DFT results

| compound | symmetry | system | functional | remark | result | experiment |
|---|---|---|---|---|---|---|
| Pd3InSn2 | P4mm | - | r2SCAN+rVV10 | - | heat of formation -0.41 eV/atom | - |
| C52H46O4 | P-1 | - | HSE06+D3 | - | cell volume per atom 9.2 A^3/atom | volume 9.51 Å³/atom (100 K, diffraction) |
| Cu2RhBr6 | R-3 | at the lattice parameters of Cu2RhCl6 | DFT (PBEsol) | - | N(E) within ~0.2 eV of E_F 0.674 states/eV per atom; degree of spin polarisation around E_F -97.37 %; largest atomic spin magnetic moment 0.267 μB | - |
| CaPdO3 | P6_3/mmc | pressurized to 8 GPa | DD-r2SCANH | - | computed E_g 3.21 eV | - |
| Fe5Hg | Cmmm | - | DFT (PBEsol) | - | total magnetic moment per atom 2.06 μB per atom | - |
| NiAs-type BaO | - | pressurized to 12 GPa | hybrid DFT (HSE06) | - | computed E_g 3.73 eV | BaO (Fm-3m) at ambient pressure: band gap 3.9 eV |
| ordered Sn0.4Ge0.6S0.2Se0.8 | R3m | +2.4% equibiaxial strain in (10-10) | MACE-MPA-0 (machine-learned potential) | - | cell volume per atom 25.4 A^3/atom | - |
| Ni2AgCu5 | C2/m | ε = +3% along [001], all other strain components zero | hybrid DFT (HSE06) | - | computed E_g 0.00 eV | - |
| LiSb3O4Br2 | Amm2 | -2% equibiaxial strain in (100) | hybrid DFT (HSE06) | - | computed E_g 2.49 eV | - |
| HfSn2S6 | - | ultrathin sheet | DFT (r2SCAN) | - | E_vac − E_CBM 5.56 eV | - |
| Hf4NbWN6 | Amm2 | - | DFT (PBEsol) | - | incompressibility 304 GPa | - |
| ReMo2Te6 | C2/m | - | rVV10 | - | computed E_g 0.00 eV | - |
| Fe2AlGe | Fmm2 | treated as non-magnetic | DFT (r2SCAN) | - | N(E) within ~0.4 eV of E_F 0.837 states/eV per atom | - |
| AgNa2VSe4 | I-42m | on the lattice of KNa2VSe4 | hybrid DFT (HSE06) | - | computed E_g (direct) 1.263 eV; orientationally averaged effective hole mass (harmonic average) 0.889 m_0 | - |
| ZnAl2O4 spinel | - | uniaxial strain ε = -0.5% along [110] | LAK | - | computed E_g (direct) 5.009 eV | - |
| Y4GaAlN6 | C2/m | - | PET-OMat-S (machine-learned potential) | without LO-TO splitting | top zone-centre optical mode 595 cm⁻¹ | - |
| C5H5N3O | P-1 | - | HSE06+D3 | - | a 5.127 Å; unit-cell parameter b 5.680 Å; c-axis length 9.849 Å; ρ_calc 1.529 g/cc; average nearest-neighbor distance 1.144 Å | a = 5.126, b = 5.71, c = 9.856 Å (100 K, high-resolution powder X-ray diffraction, on the paper's own axes) |
| Sn3Te4 | C2/m | - | vdW-DF2 | doubtful: it relaxed to a cell whose proportions differ from the given one's by over 8% | cell volume per atom 38.2 A^3/atom | - |
| La2YAlO6 | I4/m | - | DFT (PBEsol) | - | heat of formation -3.39 eV/atom | - |
| TaFeTe2 | P3m1 | all spins aligned parallel | rVV10 | - | a 4.107 Å; c-axis length 6.820 Å; ρ_calc 8.202 g/cc; average nearest-neighbor distance 2.570 Å | - |
| TiSn3S7Se | R3m | uniaxial strain ε = -2% along [0001] | LAK | doubtful | orientationally averaged effective hole mass (harmonic average) 1.006 m_0 | - |
| HgF | I4/mmm | at 0.5 GPa | optPBE-vdW | - | computed E_g (direct) 2.240 eV | - |
| VMo5Sn2 | P-4m2 | - | DFT-LDA | - | N(E) within ~0.2 eV of E_F 0.592 states/eV per atom | - |
| Tm2PdPtSb2 | P-4m2 | - | DFT (r2SCAN) | - | degree of spin polarisation around E_F -81.77 %; largest atomic spin magnetic moment 1.737 μB | - |